Task: estimate the GGA-PBEsol result for Fr2RbH3 (I4/mmm, no. 139).
Answer: min. optical phonon freq. at Γ (imag. as negative) 24.68 1/cm, average high-frequency dielectric constant 3.562, direction-averaged n(0) 1.887 and double refraction (n_e − n_o) -0.019

Q: What does r²SCAN give for TiTaZn4 (P4/mmm)?
A: The resistivity ρ at 300 K is 12.4 μΩ cm.

Task: estimate the DFT-LDA result for Pd2B (I4/mcm, no. 140).
Answer: volume per atom 11.3 Å^3/atom
Experiment gives Pd2B (Pnnm) a volume of 12.47 Å³/atom (diffraction).

Task: estimate the PET-MAD-S 1.6 (machine-learned potential) result for MgAuGaSe3 (Cm, no. 8) (remark: without LO-TO splitting).
Answer: ω_max(Γ) 294 1/cm

Q: What does GGA-PBEsol give for Cd3Zn2STe4 (Cm, no. 8)?
A: The computed energy band gap is 0.69 eV.

Task: estimate the r²SCAN result for TaNi5 (Cmmm, no. 65) (-0.75% equibiaxial strain in (001)).
Answer: computed energy band gap 0.00 eV

Q: What does r²SCAN give for CsVN2 (Fd-3m, no. 227)?
A: The volume per atom is 18.0 Å^3/atom.

Task: estimate the r²SCAN result for MnRh4 (I4/m, no. 87) (remark: not the ground state).
Answer: mean density of states in a window of roughly ±0.2 eV centred on E_F 0.991 states/eV per atom, spin polarization near the Fermi level 24.79 % and largest local magnetic moment (spin contribution) 3.872 μB

Q: What does HSE give for Sr2SnPbSi (Pm, no. 6) (+2.4% equibiaxial strain in (010))?
A: The volume per atom is 32.8 Å^3/atom.

Q: What does GGA-PBEsol give for niobium monoarsenide (P-6m2, no. 187)?
A: The mean density of states in a window of roughly ±0.2 eV centred on E_F is 0.197 states/eV per atom, the Fermi-surface average of v_F is 3.349 10⁵ m/s, the intraband plasma frequency ω_p (isotropic average) is 1.972 eV, the ab-plane unscreened plasma frequency is 1.626 eV, the intraband plasma frequency ω_p (E ∥ c) is 2.526 eV and the (ρλ)_avg over directions is 52.67 10⁻¹⁶ Ω m².

Q: What does HSE give for BaMg3O4 (Pm-3m, no. 221) (remark: doubtful: the cell and its end members may not have kept one structure)?
A: The energy of mixing ΔE_mix (reference states: MgO and BaO, both in space group Fm-3m) is 691.4 meV atom⁻¹.

Q: What does GGA-PBEsol give for CaFe2Si2N (I4/mmm)?
A: The formation enthalpy is -0.69 eV per atom.

Task: estimate the GGA-PBEsol result for Zr3CoPtNiAl3 (P-6).
Answer: elastic modulus C33 178.5 GPa, elastic modulus C44 100.2 GPa, ν (Hill average) 0.323, longitudinal wave velocity of the polycrystalline aggregate 5.617 km/s, aggregate shear-wave velocity V_S 2.870 km/s and Debye temperature (elastic) 379.4 K

Q: What does GGA-PBEsol give for Al4GaN3O3 (Pmm2)?
A: The aggregate shear-wave velocity V_S is 4.177 km/s and the Debye temperature (elastic) is 613.2 K.

Q: What does MGGAC give for rhombohedral lanthanum gallium oxide (R-3c, no. 167)?
A: The computed smallest direct gap is 5.027 eV.
Experiment gives LaGaO3 (Pnma) a band gap of 4.4 eV.

Task: estimate the GGA-PBEsol result for HgCd3S2Te2 (P3m1, no. 156).
Answer: formation enthalpy -0.37 eV per atom